First-principles data

| Crystal | Symmetry | Functional | Mean atomic volume [Å3/atom] | observed |
|---|---|---|---|---|
| SrBiRuO$_{6}$ | P312 | hybrid DFT (HSE06) | 14.8 | - |
| Sc$_{3}$Fe$_{2}$Si$_{3}$ | Cmcm | DFT (r2SCAN) | 16.0 | - |
| Hf$_{2}$ZrWN$_{6}$ | Pmm2 | DFT (r2SCAN) | 11.0 | - |
| BaVF$_{4}$ | Cmc2$_{1}$ | r2SCAN+U | 15.5 | - |
| Ta$_{7}$BiP | Amm2 | r2SCAN+rVV10 | 18.4 | - |
| CrFeP | P$\bar{6}$2m | DFT (r2SCAN) | 11.5 | CrFeP (Pnma): volume = 11.55 Å³/atom (diffraction) |
| MgNpRuO$_{6}$ | P321 | DFT (r2SCAN) | 11.7 | - |
| FrDy$_{2}$AlO$_{5}$ | P2$_{1}$2$_{1}$2$_{1}$ | DFT (r2SCAN) | 14.8 | - |
| CaLaCo2Ni6B2 | Cmmm | DFT (r2SCAN) | 12.8 | - |
| InGaV$_{2}$O$_{6}$ | Cm | r2SCAN+U | 11.4 | - |
| Ta$_{2}$NbCo$_{9}$ | R$\bar{3}$m | DFT (r2SCAN) | 11.9 | - |
| TlMg$_{2}$OsO$_{6}$ | C2 | hybrid DFT (HSE06) | 11.9 | - |
| Ni$_{3}$HfO$_{5}$ | P2$_{1}$/c | r2SCAN+U | 10.4 | - |
| Nb2Te5 | Pnma | r2SCAN+rVV10 | 27.9 | - |
| Zr2GeN4 | Fd-3m | DFT (r2SCAN) | 12.4 | - |
| FeSc$_{2}$TaS$_{6}$ | I4$_{1}$/amd | r2SCAN+rVV10 | 20.6 | - |